Task: estimate the GFN1-xTB (tight binding) result for gallium mononitride (GaN) ([11-20] axis strained uniaxially by +0.5%).
Answer: average volume per atom 13.0 Å^3/atom
Experiment gives unstrained GaN (P63mc) a volume of 11.52 Å³/atom (diffraction).